Formula	System	Functional	Unit-cell edge length a [Å]	Lattice parameter c [Å]	Calculated density [g/cm3]	Average distance from each atom to its closest neighbor [Å]	Distance from vanadium to the closest atom in its first coordination shell [Å]	Longest V–neighbour distance in the first coordination sphere [Å]	experiment
delta-vanadyl phosphate	-1% uniaxial strain along [001]	r2SCAN	9.134	8.562	3.011	1.538	1.561	1.561	unstrained VPO5 (P42/mbc): a = 9.055, c = 8.608 Å (powder X-ray diffraction)